Computed values

1. NbVSe$_{2}$Te$_{2}$ (space group P$\bar{6}$m2, no. 187), at 3 GPa: r²SCAN DOS within ~0.2 eV of E$_{F}$ 0.544 states/eV per atom, spin polarization near the Fermi level -5.73 %, max. atomic spin moment m$_{s}$ 1.127 μ_B
2. L10 PtFe (space group P4/mmm, no. 123): r²SCAN DOS within ~0.2 eV of E$_{F}$ 0.576 states/eV per atom, avg. Fermi velocity v$_{F}$ 5.719 10⁵ m/s, spin polarization near the Fermi level -50.00 %, max. atomic spin moment m$_{s}$ 3.192 μ_B [measured: ordered moment = 2.8 μB (for Fe, by neutron diffraction, on a bulk sample)]
3. B2 YRh (space group Pm-3m): PBEsol (remark: doubtful) DOS within ~0.2 eV of E$_{F}$ 0.528 states/eV per atom, avg. Fermi velocity v$_{F}$ 4.889 10⁵ m/s
4. ZrS (zirconium monosulfide) (space group P4/nmm, no. 129), +2% (100) biaxial strain: r²SCAN DOS within ~0.2 eV of E$_{F}$ 0.622 states/eV per atom, avg. Fermi velocity v$_{F}$ 4.843 10⁵ m/s, strain energy E$_{s}$ 5.403 meV/atom, mean in-plane stress (negative in compression) 2.393 GPa
5. CuGeO$_{2}$ (space group P4/nmm, no. 129), in the SnGeO$_{2}$ lattice: rev-vdW-DF2 (remark: doubtful) DOS within ~0.2 eV of E$_{F}$ 0.257 states/eV per atom
6. ZrTa2NbN4 (space group P3m1): rev-vdW-DF2 DOS within ~0.2 eV of E$_{F}$ 0.428 states/eV per atom
7. Nb$_{3}$Mo$_{3}$Al$_{2}$ intermetallic (space group R32, no. 155), -2% (0001) biaxial strain: revPBE DOS within ~0.2 eV of E$_{F}$ 1.013 states/eV per atom, strain energy E$_{s}$ 12.72 meV/atom, mean in-plane stress (negative in compression) -6.205 GPa
8. MoNbCN (space group R3m, no. 160): vdW-DF DOS within ~0.2 eV of E$_{F}$ 0.429 states/eV per atom
9. Ge$_{2}$In$_{2}$STe$_{4}$ (space group R3m, no. 160): rev-vdW-DF2 DOS within ~0.2 eV of E$_{F}$ 0.295 states/eV per atom
10. NbMoS3Se (space group P3m1), +3.6% biaxial strain in the (0001) plane: GFN1-xTB (tight binding) DOS within ~0.2 eV of E$_{F}$ 0.798 states/eV per atom, strain energy E$_{s}$ 20.83 meV/atom, mean in-plane stress (negative in compression) 4.923 GPa
11. Rh$_{2}$CuAl$_{5}$ intermetallic (space group Pm, no. 6): rSCAN DOS within ~0.2 eV of E$_{F}$ 0.260 states/eV per atom
12. Ru$_{4}$HgPb intermetallic (space group P$\bar{6}$m2, no. 187): PBE DOS within ~0.2 eV of E$_{F}$ 1.192 states/eV per atom, spin polarization near the Fermi level -14.91 %, max. atomic spin moment m$_{s}$ 0.855 μ_B